- ordered ReS0.5Se1.5 in P-1, 2D form, 2 layers thick: HSE06+D3 computed smallest direct gap 1.929 eV
- Ca4AuAgN2 in Amm2: HISS (remark: doubtful: the gap is so narrow that the bands may be crossed or inverted) computed smallest direct gap 0.306 eV
- yttrium pentaphosphide in P21/m: HSE computed smallest direct gap 1.366 eV
- Al4As4InSb in R3m, (11-20) facet, film 8.3 angstroms in thickness: HSE computed smallest direct gap 1.933 eV
- Ag2CaSe4Si in I222, (100) facet, film 14.1 angstroms in thickness: MS-PBEl (remark: doubtful: the cells may differ in a second way, such as a distortion that only some of them made, so their differences needn't come from the stated change) computed smallest direct gap 0.567 eV
- IrSiTe in P21/c, (010) facet, film 6.3 angstroms in thickness: HSE computed smallest direct gap 0.629 eV
- F8Zn2Zr in C2/m: HSE computed smallest direct gap 7.372 eV
- bismuth oxyselenide in C2/c, (001) facet, film 5.7 angstroms in thickness: HISS computed smallest direct gap 3.489 eV
- lead(II) oxide in Pnma, 2D form, 2 layers thick: vdW-DF computed smallest direct gap 2.042 eV; vs measured: bulk PbO (P4/nmm): smallest direct gap = 2.84 eV (300 K, optical absorption)
- BeTe3Zn2, (100) surface slab, thickness ≈ 8 Å, indexed as {110} in the underlying cubic cell, S substituted for the outermost Te: HISS computed smallest direct gap 2.748 eV
- SiGe in P-6m2, (0001) surface, 6.4 Å film, hydrogen-capped: HSE06@PBE computed smallest direct gap 1.886 eV
- strontium nickelate in P63mc, (10-10) facet, film 9.3 angstroms in thickness: GGA-PBEsol computed smallest direct gap 1.358 eV